Formula & Space group & Case & experiment & Theory & VBM depth below vacuum [eV] \\
\hline
hexagonal LaCl3 & P63/m & (0001) surface, 6.6 Å film & - & HSE06 hybrid DFT & 7.81 \\
alumina (Al2O3) & - & (0001)-oriented film, thickness of about 9 Å, with substitution of the outermost Al by In & - & DFT (PBE) & 4.52 \\
boron nitride (BN) & P-6m2 & 2D form, 3-layer slab & - & DFT-LDA & 6.04 \\
rock-salt NaCl & Fm-3m & (110) surface, 11.9 Å film & NaCl (Fm-3m): ionisation energy = 8.54 eV (photoelectric threshold) & revPBE & 6.17 \\
antifluorite magnesium germanide & - & (111) surface, film thickness 7.3 Å & - & SCAN & 3.44 \\
GaS & R3m & sheet, 2 layers & GaS (P63/mmc): ionisation energy = 6.5 eV (ultraviolet photoemission in ultrahigh vacuum) & PBE+D3(BJ) & 5.92 \\
wurtzite silicon carbide & - & (10-10) surface, H-passivated thin film, t = 5.3 Å & - & PBE0@PBE & 6.06 \\
PtSnSe4 & C2/m & 2D form, 1-layer & - & DFT-LDA & 5.63 \\
TiGe2O6 & C2 & (001) surface, 17.6 Å film & - & HSE06 hybrid DFT & 9.36 \\
ilmenite-type LiNbO3 & R-3 & (0001) surface, 9.5 Å film & - & r2SCAN+rVV10 & 7.03 \\
indium(III) bromide (InBr3) & C2/m & 2D form, 2-layer slab & - & HSE06@PBE & 8.06 \\
orthorhombic calcium chloride & Pnnm & (001) surface, film thickness 6.2 Å & - & optB88-vdW & 6.48 \\